First-principles data

1. orthorhombic CsCu2I3 in Cmcm: r2SCAN-L volume per atom 36 Å³ per atom; vs experiment: volume 35.30 Å³/atom (diffraction)
2. D022 TaPd3 in I4/mmm: PET-OMat (a learned potential that was trained on PBE), at its own relaxed structure and not DFT's formation energy -0.5 eV atom⁻¹; vs experiment: formation enthalpy -144.4 kJ/mol (direct synthesis calorimetry at 1473 K)
3. cubic lithium iodide in Fm-3m: HSEsol incompressibility 22 GPa; vs experiment: bulk modulus 17.26 GPa (298 K, isothermal)
4. rhombohedral silver tantalate in R3c, at the r2SCAN geometry: PBEsol-1/2 calculated E_g 4.0 eV